Compound & Space group & Case & Functional & Remark & Result & lab value \\
\hline
AlBN2 & Cm & Zn substituting for B (site 3 of 3), 16.7% Zn & mBJ & doubtful & total magnetization of the cell 1 μB & - \\
TaLiO₃ & #63 & (010) facet, 11.3 Å thick film & PBEsol & - & E_vac − EF 5.38 eV & - \\
CoIrGeSi & #4 & (100) facet, 13.9 Å thick film & PET-OMat-S (machine-learned potential) & - & surface energy σ 1.38 J/m^2 & - \\
Ti2GeO6 & C2 & - & PBEsol & - & ΔEf -2.59 eV/atom & - \\
HgCdTe₂ & #156 & (112̄0) facet, 9.2 Å thick film & LDA & doubtful: it includes the strain energy of another functional's geometry & surface energy σ 0.27 J/m^2 & - \\
NiLaC₂ & #38 & - & PBE & - & cell parameter a 4.004 angstrom; length of lattice vector b 4.566 angstrom; c-axis lattice parameter 6.131 angstrom & a = 3.96, b = 4.564, c = 6.203 Å (orthorhombic Amm2, powder XRD, on the paper's own axes) \\
EuO & - & (110)-cut slab, approximately 9 Å thick & HSE06 & - & computed band-gap energy 0.00 eV & - \\
ZrCd₂O₄ & #227 & neutral Zr monovacancy (V_Zr), 28-atom supercell, elemental reference states & SCAN & doubtful: it includes the strain energy of another functional's geometry & formation energy 15.39 eV & - \\
Ga₂ZnS₄ & #166 & freestanding sheet, 2-layer-thick film & revPBE+D3(BJ) & - & electron affinity 3.93 eV & - \\
ZrTa2C3 & P-3m1 & - & r2SCAN+SOC & doubtful: it includes the strain energy of another functional's geometry & ΔEf -0.88 eV/atom & - \\
In₃P₂As & #156 & - & HSE06@PBE & - & computed band-gap energy 0.82 eV & - \\
PbBrCl & - & freestanding sheet & PW91 & - & computed band-gap energy 2.86 eV & - \\
HfSe & #187 & - & LDA & - & mean density of states in a window of roughly ±0.2 eV centred on EF 0.099 states/eV per atom & - \\
SnSb₂Te₄ & #166 & neutral Sn self-interstitial (Snᵢ), 28-atom supercell, elemental reference states & MACE-MPA-0 (machine-learned potential) & doubtful: it includes the strain energy of another functional's geometry & formation energy 1.22 eV & - \\
NbLaBa₂O₆ & #12 & - & PBE & - & cell parameter a 10.58 angstrom; length of lattice vector b 6.128 angstrom; c-axis lattice parameter 6.195 angstrom; ∠(a, c) of the conventional cell 125.1 ° & - \\
HfTiCN & #160 & - & r2SCAN & - & cell parameter a 3.145 angstrom; c-axis lattice parameter 15.35 angstrom & - \\
Cr₂WNbN₂ & #99 & (110) facet, 4.2 Å thick film & PBE & doubtful & mean NN distance 2.048 angstrom; slab thickness d between the centres of the outermost atoms 2.373 angstrom; minimum interatomic distance 1.987 angstrom & - \\
BiLa₂O₂ & #139 & Pb substituting for Bi (Pb_Bi), on 1 of 5 sublattice sites & r2SCAN & - & substitution energy E_sub 0.70 eV & - \\
In2GaSb3 & Imm2 & - & PW91 & without LO-TO splitting & ω_max(Γ) 195 cm⁻¹ & - \\
AuSn2Sb2 & Aea2 & (100) surface, 9.9 Å film & PBEsol & - & surface energy σ 0.30 J/m^2 & - \\
HfOS & #198 & (001) facet, 5.7 Å thick film & PW91 & doubtful: it includes the strain energy of another functional's geometry & surface energy σ 1.33 J/m^2 & - \\
Ni₄GeSi & #31 & (010) facet, 10.0 Å thick film & PBEsol & - & mean NN distance 2.305 angstrom; slab thickness d between the centres of the outermost atoms 9.351 angstrom; minimum interatomic distance 2.150 angstrom & - \\
MgZn3O4 & P3m1 & (11-20) surface, 4.9 Å film & PET-MAD-S 1.6 (machine-learned potential) & - & surface energy σ 1.30 J/m^2 & - \\
Al₂Pd₂La & #129 & - & PBE & doubtful: it includes the strain energy of another functional's geometry & ΔEf -0.85 eV/atom & - \\